First-principles data

According to AM05, intermetallic RuIrGa2 (P4/mmm) has a volume of 13.5 Å³ per atom. According to r2SCAN meta-GGA, the potassium thallium indium chloride K2TlInCl8 (I-4) (under 1 GPa pressure) has a minimum optical phonon frequency ω_min at the Γ point (imaginary modes negative) of 37.52 cm-1, an average high-frequency dielectric constant of 2.866, a polarization-averaged long-wavelength refractive index of 1.693 and an extraordinary minus ordinary refractive index of -0.011. According to r2SCAN+SOC, intermetallic Zr4Nb3 (I4/mmm) (lattice parameters set to Ta4Nb3 values) has a calculated band-gap energy of 0.00 eV. According to rev-vdW-DF2, intermetallic HfRuRhGa (F-43m) (+4.5% (001) biaxial strain) has a volume of 16.0 Å³ per atom. According to SevenNet-0 (machine-learned potential), TaNb2Si2C5 (P3m1) has a minimum optical phonon frequency ω_min at the Γ point (imaginary modes negative) of 49.12 cm-1. At the PET-MAD-S 1.6 (machine-learned potential) level, the magnesium lutetium aluminum oxide MgLuAlO4 (Imma) (ε_[010] = +1%, uniaxial) shows a volume of 11.5 Å³ per atom. According to r2SCAN meta-GGA, ordered Cs0.5K1.5Se (P-4m2) has a cell length a of 5.592 angstrom, a unit-cell parameter c of 7.906 angstrom, a calculated density of 2.742 g/cm³ and a ⟨dNN⟩ of 3.401 angstrom. According to r2SCAN meta-GGA, Fe2IrAu (C2/m) has a volume of 14.1 Å³ per atom. At the r2SCAN+D4 level, 10H-SiC (P3m1) shows a volume of 10.3 Å³ per atom. Experiment gives it a volume of 10.34 Å³/atom (diffraction). According to PET-OMat-S (machine-learned potential), intermetallic Nb9Fe2Ru (C2/m) has a Hill-averaged shear modulus GH of 56.42 GPa, an E_VRH of 153.3 GPa, an ω_max(Γ) of the simulation cell of 256.6 cm-1, an E_mix (ref. Nb3Ru and Nb3Fe, both P4/mmm) of 0.846 meV/atom, a Poisson's ratio (Voigt–Reuss–Hill average) of 0.359 and an aggregate compressional wave velocity VP of 5.420 km/s. At the DFT (PBEsol) level, intermetallic TiTaRe2 (Pmmm) shows an electron-phonon resistivity at 300 K of 6.3 μΩ cm. According to M06-SX, GaAl2N3 (P63mc) has a calculated band-gap energy of 5.00 eV. As measured, GaAl2N3 (alloy, P63mc) has a band gap of 4.87 eV (film, optical transmittance and reflectance). According to DFT (PBEsol), La2PdZnAs2O2 (P-4m2) (+1.6% (110) biaxial strain) has a calculated band-gap energy of 0.00 eV. At the HSE12s level, the rhodium platinum oxide RhPtO2 (R-3m) shows a near-Fermi-level density of states (DOS, window half-width ≈ 0.4 eV) of 0.067 states/eV per atom. At the HSE06 hybrid DFT level, Ba4B2O6BrCl (P3m1) shows a calculated band-gap energy of 4.86 eV. According to HISS, intermetallic MoPd (Pmma) has a near-Fermi-level density of states (DOS, window half-width ≈ 0.2 eV) of 0.496 states/eV per atom and an average Fermi velocity of 5.311 10⁵ m/s. According to AM05, intermetallic Hf4Nb4ZnIn (Cmmm) has a near-Fermi-level density of states (DOS, window half-width ≈ 0.4 eV) of 0.910 states/eV per atom. According to r2SCAN meta-GGA, HfTi2Au2NiAl3 (Amm2) has a near-Fermi-level density of states (DOS, window half-width ≈ 0.2 eV) of 0.444 states/eV per atom. At the CAM-B3LYP level, BaTa2As2O11 (R-3m) (-1.2% (11-20) biaxial strain) shows a calculated lowest direct band-gap energy E_dir of 7.606 eV. At the WC level, the lanthanum indium sulfide LaInS2 (R-3m) shows an electron effective mass m* of 1.27 m_e. According to HSE06 hybrid DFT, Ti3Mo2Si2C7 (R3m) (-0.75% biaxial strain in the (0001) plane) has a calculated band-gap energy of 0.00 eV. According to HSE06 hybrid DFT, Ge5SSeTe3 (Cm) (+2% biaxial (001) strain at constant perpendicular cell length) has a minimum optical phonon frequency ω_min at the Γ point (imaginary modes negative) of 29.61 cm-1. According to SCAN, intermetallic TaMoCo6 (P-6m2) has a near-Fermi-level density of states (DOS, window half-width ≈ 0.2 eV) of 0.907 states/eV per atom. According to r2SCAN meta-GGA, HgSiSe (Pmn21) has a minimum optical phonon frequency ω_min at the Γ point (imaginary modes negative) of 21.51 cm-1.